Computed values

| formula | space group | case | experiment | functional | remark | result |
|---|---|---|---|---|---|---|
| InGaAl₃As₅ | R3m, rhombohedral | under biaxial strain of +1.5% in the (0001) plane | - | DFT (PBE) | - | lattice parameter a 4.178 angstrom; unit cell dimension c 50.12 angstrom; density ρ 4.209 g cm⁻³; average nearest-neighbor distance 2.501 angstrom; shortest Al–neighbor distance in the first coordination shell 2.482 angstrom; maximum distance from Al to its first-shell neighbors 2.534 angstrom |
| Li₂Ag₄O₃ | P3̄m1, trigonal | - | - | DFT (PBEsol) | - | lattice parameter a 3.071 angstrom; unit cell dimension c 13.77 angstrom; density ρ 7.281 g cm⁻³; average nearest-neighbor distance 2.159 angstrom; shortest Li–neighbor distance in the first coordination shell 1.910 angstrom; maximum distance from Li to its first-shell neighbors 1.910 angstrom |
| FeCoPtNi | Pmmm, orthorhombic | under biaxial strain of -0.8% in the (001) plane | - | DFT (PBE) | - | lattice parameter a 3.612 angstrom; cell length b 3.626 angstrom; unit cell dimension c 3.771 angstrom; density ρ 12.39 g cm⁻³; average nearest-neighbor distance 2.559 angstrom; shortest Pt–neighbor distance in the first coordination shell 2.559 angstrom |
| In₆Te₃SeS₂ | - | 2D form | - | DFT (PBE) | - | lattice parameter a 4.187 angstrom; cell length b 21.62 angstrom; average nearest-neighbor distance 2.694 angstrom; out-of-plane distance between the outermost atoms 5.887 angstrom |
| Ge3SSe2 | Immm | - | - | DFT (PBEsol) | - | lattice parameter a 3.879 angstrom; cell length b 5.494 angstrom; unit cell dimension c 11.64 angstrom; density ρ 5.462 g cm⁻³; average nearest-neighbor distance 2.717 angstrom |
| Hf₃Ni₂Si₃ | Cmcm, orthorhombic | - | a = 3.831, b = 9.862, c = 13.003 Å (diffraction, on the paper's own axes) | DFT (PBE) | - | lattice parameter a 3.840 angstrom; cell length b 9.858 angstrom; unit cell dimension c 12.91 angstrom |
| Pb₂ZrTiO₆ (PZT 50/50) | Pmm2, orthorhombic | - | - | DFT (PBEsol) | - | lattice parameter a 4.012 angstrom; cell length b 7.941 angstrom; unit cell dimension c 4.264 angstrom; density ρ 7.940 g cm⁻³; average nearest-neighbor distance 2.036 angstrom; shortest Pb–neighbor distance in the first coordination shell 2.475 angstrom |
| ReAg2Cl6 | R-3 | -2.4% biaxial strain in the (0001) plane | unstrained ReAg2Cl6 (R-3): a = 6.573, c = 16.731 Å (293 K, diffraction) | rev-vdW-DF2 | - | lattice parameter a 6.353 angstrom; unit cell dimension c 17.16 angstrom; density ρ 5.106 g cm⁻³; average nearest-neighbor distance 2.405 angstrom; shortest Re–neighbor distance in the first coordination shell 2.366 angstrom; maximum distance from Re to its first-shell neighbors 2.366 angstrom |
| Sr₂ZrRuO₆ | I4/m, tetragonal | +0.8% uniaxial deformation along [001] | - | DFT (PBEsol) | - | lattice parameter a 5.617 angstrom; unit cell dimension c 8.137 angstrom; density ρ 5.995 g cm⁻³; average nearest-neighbor distance 2.112 angstrom; shortest Zr–neighbor distance in the first coordination shell 2.062 angstrom; maximum distance from Zr to its first-shell neighbors 2.080 angstrom |
| monoclinic ZrO2 | P21/c | -3% biaxial strain in the (001) plane | ZrO2 (P21/c): a = 5.147, b = 5.205, c = 5.319 Å (powder XRD, on the paper's own axes); unstrained ZrO2 (baddeleyite, P21/c): density = 5.82 g/cm³ (mineral) | DFT (PBE) | - | lattice parameter a 5.036 angstrom; cell length b 5.087 angstrom; unit cell dimension c 5.517 angstrom; density ρ 5.853 g cm⁻³; average nearest-neighbor distance 2.053 angstrom; shortest Zr–neighbor distance in the first coordination shell 2.014 angstrom |
| CdSnGe₂O₄ | Cm, monoclinic | - | - | rev-vdW-DF2 | - | lattice parameter a 4.895 angstrom; cell length b 4.581 angstrom; unit cell dimension c 10.59 angstrom; density ρ 6.232 g cm⁻³; average nearest-neighbor distance 1.985 angstrom; conventional-cell β 98.82 deg |
| Sc₂InGaN₄ | Pmm2, orthorhombic | - | - | DFT (PBE) | - | lattice parameter a 3.208 angstrom; cell length b 4.554 angstrom; unit cell dimension c 6.320 angstrom; density ρ 5.944 g cm⁻³; average nearest-neighbor distance 2.213 angstrom; shortest Ga–neighbor distance in the first coordination shell 2.184 angstrom |
| In₃AlN₄ | Pc, monoclinic | under biaxial strain of -1% in the (001) plane | - | r2SCAN meta-GGA | - | lattice parameter a 5.498 angstrom; cell length b 6.822 angstrom; unit cell dimension c 5.965 angstrom; density ρ 6.346 g cm⁻³; average nearest-neighbor distance 2.010 angstrom; shortest In–neighbor distance in the first coordination shell 2.111 angstrom |
| CrTiNbN₃ | P3m1, trigonal | - | - | DFT (PBE) | doubtful | lattice parameter a 3.001 angstrom; unit cell dimension c 14.72 angstrom; density ρ 6.793 g cm⁻³; average nearest-neighbor distance 2.102 angstrom |
| Ti₃Co₃GeSi₂ | P6̄2m, hexagonal | under biaxial strain of +0.8% in the (0001) plane | - | DFT (PBE) | - | lattice parameter a 6.099 angstrom; unit cell dimension c 3.746 angstrom; density ρ 6.182 g cm⁻³; average nearest-neighbor distance 2.429 angstrom; shortest Ge–neighbor distance in the first coordination shell 2.412 angstrom; maximum distance from Ge to its first-shell neighbors 2.675 angstrom |
| CoNi₃Si₈ | R3̄m, rhombohedral | -1% uniaxial deformation along [100] | - | DFT-LDA | - | lattice parameter a 3.747 angstrom; unit cell dimension c 36.98 angstrom; density ρ 5.059 g cm⁻³; average nearest-neighbor distance 2.283 angstrom; shortest Si–neighbor distance in the first coordination shell 2.254 angstrom; maximum distance from Si to its first-shell neighbors 2.659 angstrom |
| Na₃AlCSe | Ima2, orthorhombic | - | - | DFT (PBEsol) | - | lattice parameter a 5.732 angstrom; cell length b 12.68 angstrom; unit cell dimension c 6.587 angstrom; density ρ 2.594 g cm⁻³; average nearest-neighbor distance 2.429 angstrom; shortest Se–neighbor distance in the first coordination shell 2.683 angstrom |
| BaPr₂FeTe₅ | I4/mcm, tetragonal | - | - | DFT (PBE) | - | lattice parameter a 8.789 angstrom; unit cell dimension c 15.16 angstrom |
| GaBNP | P3m1 | at 15 GPa | - | DFT (PBE) | - | lattice parameter a 3.118 angstrom; unit cell dimension c 5.265 angstrom; density ρ 4.702 g cm⁻³; average nearest-neighbor distance 1.746 angstrom; shortest B–neighbor distance in the first coordination shell 1.558 angstrom; maximum distance from B to its first-shell neighbors 1.558 angstrom |
| NbRhCoAg | Pmmm | +1% biaxial strain in the (001) plane | - | r2SCAN meta-GGA | - | lattice parameter a 3.571 angstrom; cell length b 4.059 angstrom; unit cell dimension c 4.008 angstrom; density ρ 10.37 g cm⁻³; average nearest-neighbor distance 2.684 angstrom; shortest Ag–neighbor distance in the first coordination shell 2.684 angstrom |
| Hf₂Ti₂CN₃ | Pmm2, orthorhombic | under biaxial strain of +1.5% in the (010) plane | - | DFT (PBE) | - | lattice parameter a 3.183 angstrom; cell length b 4.422 angstrom; unit cell dimension c 6.346 angstrom; density ρ 9.422 g cm⁻³; average nearest-neighbor distance 2.199 angstrom; shortest C–neighbor distance in the first coordination shell 2.211 angstrom |
| Au2PdIn3Sn6 | Cm | -1.5% biaxial strain in the (100) plane | - | DFT (PBEsol) | - | lattice parameter a 24.17 angstrom; cell length b 4.281 angstrom; unit cell dimension c 5.717 angstrom; density ρ 8.743 g cm⁻³; average nearest-neighbor distance 2.791 angstrom; shortest Au–neighbor distance in the first coordination shell 2.798 angstrom |
| Sn7ZnO8 | Cm | - | - | rev-vdW-DF2 | - | lattice parameter a 5.222 angstrom; cell length b 4.487 angstrom; unit cell dimension c 23.44 angstrom; density ρ 6.223 g cm⁻³; average nearest-neighbor distance 2.138 angstrom; conventional-cell β 95.61 deg |
| ScCu2InO4 | P-3m1 | -1.5% biaxial strain in the (0001) plane | - | r2SCAN meta-GGA | - | lattice parameter a 3.217 angstrom; unit cell dimension c 11.60 angstrom; density ρ 5.603 g cm⁻³; average nearest-neighbor distance 1.909 angstrom; shortest Cu–neighbor distance in the first coordination shell 1.827 angstrom; maximum distance from Cu to its first-shell neighbors 1.841 angstrom |
| Zn₂BiCo₃O₈ | R3̄m, rhombohedral | - | - | PBE+U | - | lattice parameter a 6.060 angstrom; unit cell dimension c 15.50 angstrom |
| rhombohedral perovskite lanthanum aluminate | - | under 3 GPa pressure | LaAlO3 (R-3c) at ambient pressure: a = 5.386, c = 13.191 Å (diffraction); LaAlO3 (pseudocubic perovskite, R-3c) at ambient pressure: density = 6.51 g/cm³ (single crystal, 298 K) | DFT (PBEsol) | - | lattice parameter a 5.326 angstrom; unit cell dimension c 12.98 angstrom; density ρ 6.681 g cm⁻³; average nearest-neighbor distance 2.007 angstrom |
| ZnSiN₂ (zinc silicon nitride) | P3m1, trigonal | under biaxial strain of -0.75% in the (0001) plane | - | DFT (PBEsol) | - | lattice parameter a 3.021 angstrom; unit cell dimension c 5.228 angstrom; density ρ 4.882 g cm⁻³; average nearest-neighbor distance 1.776 angstrom; shortest Zn–neighbor distance in the first coordination shell 1.934 angstrom; maximum distance from Zn to its first-shell neighbors 2.079 angstrom |
| WCrB₈ | C2/m, monoclinic | - | - | DFT (PBE) | - | lattice parameter a 7.474 angstrom; cell length b 2.926 angstrom; unit cell dimension c 7.444 angstrom; density ρ 6.646 g cm⁻³; average nearest-neighbor distance 1.838 angstrom; conventional-cell β 98.37 deg |
| Ge2SbGaTe5 | P3m1 | - | - | rVV10 | - | lattice parameter a 4.272 angstrom; unit cell dimension c 17.07 angstrom; density ρ 6.000 g cm⁻³; average nearest-neighbor distance 2.965 angstrom |
| Si₉Ge₃N₁₆ | P1, triclinic | - | - | DFT (PBE) | - | lattice parameter a 5.740 angstrom; cell length b 7.924 angstrom; unit cell dimension c 7.944 angstrom; density ρ 3.683 g cm⁻³; average nearest-neighbor distance 1.752 angstrom; shortest N–neighbor distance in the first coordination shell 1.722 angstrom |
| Li₂NiZrO₄ | C2/m, monoclinic | - | - | DFT (PBE) | - | lattice parameter a 10.07 angstrom; cell length b 3.140 angstrom; unit cell dimension c 5.172 angstrom; density ρ 4.695 g cm⁻³; average nearest-neighbor distance 2.058 angstrom; conventional-cell β 99.81 deg |
| In₃Cu₅O₄ | Pm, monoclinic | under 4 GPa pressure | - | DFT (PBEsol) | - | lattice parameter a 5.161 angstrom; cell length b 6.165 angstrom; unit cell dimension c 5.565 angstrom; density ρ 7.169 g cm⁻³; average nearest-neighbor distance 1.949 angstrom; shortest O–neighbor distance in the first coordination shell 1.820 angstrom |